Calculated properties

compound, space group, system, method, result, measured
cubic Ta2VOs, "Fm-3m, no. 225", -, DFT-r2SCAN, elastic shear modulus 107 GPa; Young's modulus E 281 GPa, -
monoclinic La18Mn8AuSb36, "C2, no. 5", -, DFT-r2SCAN, D_calc 6.72 g/cm^3; formation energy ΔEcp relative to the most competing phases 31 meV/atom; cohesive energy 3.96 eV per atom; density of states at the Fermi energy 0.22 per eV per atom, -
monoclinic NaTa4O8, "Cm, no. 8", -, DFT-r2SCAN, E_f -2.8 eV per atom, -
wurtzite AlN, P63mc, -, DFT-r2SCAN, K0 210 GPa, bulk modulus = 211 GPa
tetragonal CaNiC, "P4_2/mmc, no. 131", -, DFT-r2SCAN, largest atomic magnetic moment 0.46 μB; volume magnetization μ0M 0.00 T; energy by which FM order is favored over the best competing order -12.6 meV per magnetic atom, -
orthopyroxene-type cobalt metasilicate, -, -, DFT-HSE06, theoretical Eg^dir 4.34 eV; D_calc 4.16 g/cm^3; formation energy ΔEcp relative to the most competing phases 16 meV/atom, density = 4.222 g/cm³ (orthopyroxene)
2H-niobium ditelluride, -, -, r2SCAN+rVV10, atomic volume 27 Å3/atom, NbTe2 (C2/m): volume = 26.20 Å³/atom (diffraction)
monoclinic Y2O2(O2), "C2/m, no. 12", (11-1) surface, DFT-r2SCAN, VBM depth below vacuum 5.3 eV, -